Calculated properties

1. NiAgCu₂ in P2/m, +1% (100) biaxial strain: SCAN volume 12.7 Å³/atom
2. SrIrPdO₆ in P312: DFT (r2SCAN) (remark: doubtful) energy of formation -1.28 eV/atom
3. SrCaSi₄O₁₀ in P1: DFT (r2SCAN) volume 10.4 Å³/atom
4. PdNiAuIn in Pmmm: vdW-DF2 energy of formation -0.15 eV/atom
5. MgIn₄Sb₄S in R3m: PET-OMat-S (machine-learned potential) lowest optical phonon at the zone centre (negative if imaginary) 21.33 cm⁻¹
6. ErAgTe₂ in P4̄2₁m: mBEEF (remark: doubtful: the run may have ended in a false, metastable or unconverged electronic or spin state) density of states within about 0.2 eV of the Fermi level 0.740 states/eV per atom, spin polarisation near the Fermi level -78.02 %, largest spin moment on one atom 2.583 μB
7. ordered Si₀.₅Ge₀.₅S₂ in P3̄m1: WC calculated smallest direct gap 0.950 eV
8. CrSeBr in C2/m, constrained to the CrTeBr lattice: TPSSh net moment 1.00 μB/atom
9. BeHg₂Se₂Te in P3m1: DFT (r2SCAN) energy of formation -0.33 eV/atom
10. alpha-Y₂Si₂O₇ in P1̄, uniaxially strained by +0.5% along [001]: DFT (PBEsol) energy relative to the unstrained cell 0.133 meV/atom, uniaxial stress, positive in tension 0.728 GPa
11. C2H5PO2 in P1, at 4 GPa: rVV10 density 1.890 g/cm³, mean distance to the nearest neighbour 1.272 Å, mean distance from the P site to its 3 nearest neighbours 1.404 Å
12. CoPt₂Ni₅ in I4/mmm: PET-OMat-S (machine-learned potential) volume 12.1 Å³/atom
13. HfPt₂Se₅Te in P3m1, -0.75% (0001) biaxial strain: r2SCAN+rVV10 (remark: doubtful: the average over energy may be far from the value at the Fermi level itself, and can even change the other way) density of states within about 0.2 eV of the Fermi level 0.105 states/eV per atom
14. hexagonal Ge2Bi2Te5 in P-3m1, -1.6% biaxial strain in the (0001) plane: r2SCAN+rVV10 hole mass (harmonic mean over directions) 0.136 m_e, energy relative to the unstrained cell 4.285 meV/atom, mean in-plane stress, positive in tension -1.358 GPa
15. rock-salt SnS, at p = 1.5 GPa: vdW-DF2 volume 26.9 Å³/atom; vs measured: SnS (Fm-3m) at ambient pressure: volume = 24.39 Å³/atom (diffraction)
16. Sr₂CrTaO₆ in I4/m: TASK (remark: not the ground state) onset of strong absorption (10 per μm) 4.295 eV, reflectance at 589 nm 13.70 %, refractive index at 589 nm 2.175, extinction coefficient at 589 nm 0.001, refractive index at 193 nm 2.621, extinction coefficient at 193 nm 1.003
17. BaSr2ZnTe4 in P2/m: DFT (PBEsol) lowest optical phonon at the zone centre (negative if imaginary) -61.38 cm⁻¹
18. Nb₃Ni₂ in P6₃/mmc: hybrid DFT (HSE06) energy of formation 0.35 eV/atom
19. orthorhombic YCrO₃: DFT (r2SCAN) (remark: not the ground state; doubtful: the result may have an error that comes from the set-up or the analysis) mean electron mass 1.58 m_e
20. GaAl₃P₂As₂ in Cmm2: DFT (PBEsol) volume 21.6 Å³/atom
21. Mn₂N in Pnnm, -1% (001) biaxial strain: DFT (r2SCAN) longest distance from N to its first shell of neighbours 1.955 Å, strain normal to the (001) plane 0.549 %
22. SrS₃ in Aea2, -1.2% (001) biaxial strain: hybrid DFT (HSE06) (remark: doubtful: two programs disagree under PBEsol) mean electron mass 0.78 m_e
23. In7P3AsSb3 in Imm2: DFT (r2SCAN) (remark: doubtful: it includes the strain energy of another functional's geometry) energy of formation -0.03 eV/atom
24. ordered Hf₀.₅Zr₀.₅O₂ in Cmmm, shear strain of +2.25% between the [100] and [001] directions: SCAN0 calculated smallest direct gap 6.407 eV
25. SrNiMnGe2 in I-4m2, -0.5% biaxial strain in the (110) plane: DFT (PBEsol) density of states within about 0.2 eV of the Fermi level 0.668 states/eV per atom, spin polarisation near the Fermi level 9.70 %, largest spin moment on one atom 2.707 μB, energy relative to the unstrained cell 0.379 meV/atom, mean in-plane stress, positive in tension -0.610 GPa
26. La2FeCoO6 in R-3, -2.25% uniaxial strain along [0001]: hybrid DFT (HSE06) net moment 0.50 μB/atom
27. Mo2NiPt in Pmm2, at 6 GPa: hybrid DFT (HSE06) density of states within about 0.2 eV of the Fermi level 0.503 states/eV per atom, mean Fermi velocity 5.061 10⁵ m/s
28. Al₆N₂P₃As in P3m1, at p = 8 GPa: DFT (r2SCAN) calculated band gap 0.00 eV
29. In₅GaP₅As in P3m1: PBEsol+D3 energy of formation -0.23 eV/atom
30. CdMg₅SSe₅ in P3m1: DFT (PBEsol) hole mass (harmonic mean over directions) 0.537 m_e
31. HfTi₃Bi₂P₂ in P3m1: DFT (LDA) energy of formation -0.89 eV/atom
32. C₄H₈N₂O₂Se in P1̄, at p = 1.5 GPa: r2SCAN+D3(BJ)-ATM volume 8.9 Å³/atom